DFT results

At the DFT-PBE level, As substituting for Se in Ca2SeTe (R-3m) (1 in 7) shows a cell parameter a of 4.373 Å, a c-axis length of 21.42 Å, a mean distance between the dopant and its 6 nearest neighbours of 3.010 Å and a relative change in mean atomic volume of 0.095 %.
According to DFT-PBEsol, S-site As (next to 2 Cu) in NaY2CuS4 (Cmcm) (6.25% As substitution) has a cell parameter a of 3.836 Å, a lattice constant b of 13.00 Å, a c-axis length of 13.52 Å, a mean distance between the dopant and its 2 nearest neighbours of 2.399 Å and a relative change in mean atomic volume of 0.888 %.
In experiments on CaMg2Bi2 (P-3m1), a = 4.73, c = 7.68 Å (diffraction) and the density is 5.8 g/cm³ (Al2CaSi2 type, direct density measurement). According to DFT-PBEsol, CaMg2Bi2 (P-3m1) has a cell parameter a of 4.733 Å, a c-axis length of 7.598 Å, a mass density of 5.707 g/cm^3, a mean nearest-neighbour distance of 2.987 Å and a separation of the closest pair of atoms of 2.915 Å.
In experiments on MoPt2 (Immm), a = 2.765, b = 3.938, c = 8.296 Å (diffraction, on the paper's own axes). At the DFT-PBE level, MoPt2 (Immm) shows a cell parameter a of 2.780 Å, a lattice constant b of 3.973 Å, a c-axis length of 8.357 Å, a mass density of 17.49 g/cm^3, a mean nearest-neighbour distance of 2.746 Å and a separation of the closest pair of atoms of 2.729 Å.
According to DFT-PBE, Al substituting for Sn (next to 2 Si and 2 Sn) in Sn4Ge3Si3 (Imm2) (25% Al) has a cell parameter a of 4.105 Å, a lattice constant b of 4.212 Å, a c-axis length of 30.53 Å, a mean distance between the dopant and its 4 nearest neighbours of 2.626 Å and a relative change in mean atomic volume of -3.885 %.
At the DFT-PBE level, Sb-site In in geversite (PtSb2) (1 out of 16) shows a cell parameter a of 6.555 Å, a mean distance between the dopant and its 4 nearest neighbours of 2.788 Å and a relative change in mean atomic volume of 0.368 %.
According to DFT-PBEsol, Al-site Cd in ordered In0.5Al0.5P0.5Sb0.5 (Pmm2) (1 out of 8) has a cell parameter a of 4.160 Å, a lattice constant b of 4.275 Å, a c-axis length of 6.119 Å, a mean distance between the dopant and its 4 nearest neighbours of 2.652 Å and a relative change in mean atomic volume of 0.855 %.
At the DFT-PBEsol level, W substituting for Cr in C15 NbCr2 (Fd-3m) (1 in 16) shows a cell parameter a of 6.908 Å, a mean distance between the dopant and its 6 nearest neighbours of 2.510 Å and a relative change in mean atomic volume of 1.693 %.
At the DFT-PBE level, ordered Ta0.5Nb0.5P2 (Cm) shows a cell parameter a of 8.891 Å, a lattice constant b of 3.286 Å and a c-axis length of 7.548 Å.
According to DFT-PBEsol, As substituting for S in a sheet of GeS (1 in 16) has a cell parameter a of 3.731 Å, a lattice constant b of 3.967 Å, a thickness t measured between outermost atomic centres of 2.768 Å, a mean distance between the dopant and its 3 nearest neighbours of 2.610 Å and a relative variation of the area per atom of -0.942 %.
At the DFT-PBE level, In-site Sn in InAl2N3 (P3m1) (11.1% Sn substitution) shows a cell parameter a of 3.255 Å, a c-axis length of 8.101 Å, a mean distance between the dopant and its 4 nearest neighbours of 2.079 Å and a relative change in mean atomic volume of 0.287 %.
When Ge2Sb2Te5 (trigonal, P-3m1) is measured, the density is 6.441 g/cm³ (X-ray density). According to DFT-PBEsol, Ge2Sb2Te5 (Cm) has a cell parameter a of 13.32 Å, a lattice constant b of 5.996 Å, a c-axis length of 9.415 Å, a mass density of 6.380 g/cm^3, a mean nearest-neighbour distance of 2.845 Å and a conventional-cell β of 134.7 °.
At the DFT-PBEsol level, Ti3CN2 (P-3m1) shows a cell parameter a of 2.995 Å, a c-axis length of 7.331 Å, a mass density of 5.353 g/cm^3, a mean nearest-neighbour distance of 2.109 Å and a separation of the closest pair of atoms of 2.102 Å.
According to DFT-PBEsol, Ge-site Ga in GeSb2Te4 (R-3m) (1 out of 4) has a cell parameter a of 4.246 Å, a c-axis length of 38.70 Å, a mean distance between the dopant and its 6 nearest neighbours of 2.904 Å and a relative change in mean atomic volume of -0.337 %.
At the DFT-PBEsol level, O substituting for N (site 1 of 2) in γ-Nb4N3 (I4/mmm) (16.7% O) shows a cell parameter a of 4.366 Å, a c-axis length of 8.573 Å, a mean distance between the dopant and its 6 nearest neighbours of 2.228 Å and a relative change in mean atomic volume of 0.264 %.
According to DFT-PBEsol, ordered Ga0.75Al0.25As0.75Sb0.25 (Cm) has a cell parameter a of 13.60 Å, a lattice constant b of 4.100 Å, a c-axis length of 7.100 Å, a mass density of 4.965 g/cm^3, a mean nearest-neighbour distance of 2.481 Å and a conventional-cell β of 100.0 °.
According to DFT-PBE, Ti-site vanadium in TiTaSi4 (F222) (1 out of 6) has a cell parameter a of 4.795 Å, a lattice constant b of 8.326 Å, a c-axis length of 8.616 Å, a mean distance between the dopant and its 14 nearest neighbours of 2.833 Å and a relative change in mean atomic volume of -0.683 %.
According to DFT-PBE, ordered ZnS0.8Se0.2 (R3m) has a cell parameter a of 3.886 Å and a c-axis length of 47.62 Å.
According to r2SCAN+rVV10, Pb-site Al in Pb2Bi2Te5 (P-3m1) (1 out of 8) has a cell parameter a of 4.463 Å, a c-axis length of 18.34 Å, a mean distance between the dopant and its 3 nearest neighbours of 2.585 Å and a relative change in mean atomic volume of -0.135 %.
According to DFT-PBEsol, Si-site Al (next to 4 C) in SiC (Pmma) (1 out of 16) has a cell parameter a of 3.007 Å, a lattice constant b of 3.118 Å, a c-axis length of 9.136 Å, a mean distance between the dopant and its 4 nearest neighbours of 1.968 Å and a relative change in mean atomic volume of 0.858 %.
According to DFT (r2SCAN), Sn-site Si in chalcopyrite BeSnAs2 (1 out of 8) has a cell parameter a of 5.584 Å, a c-axis length of 11.20 Å, a mean distance between the dopant and its 4 nearest neighbours of 2.409 Å and a relative change in mean atomic volume of -1.878 %.
According to DFT-PBEsol, CrTaO4 (I41md) has a cell parameter a of 6.574 Å, a c-axis length of 5.966 Å, a mass density of 7.650 g/cm^3, a mean nearest-neighbour distance of 1.942 Å and a mean interatomic distance between tantalum and its 6 nearest neighbouring atoms of 1.987 Å.
In experiments on Ba2CuO2Cl (R-3m), a = 4.264, c = 28.57 Å (X-ray diffraction). At the DFT-PBEsol level, Ba2CuO2Cl (R-3m) shows a cell parameter a of 4.232 Å and a c-axis length of 28.12 Å.
According to DFT (r2SCAN), HfZrN2 (R-3m) has a cell parameter a of 3.209 Å and a c-axis length of 15.86 Å.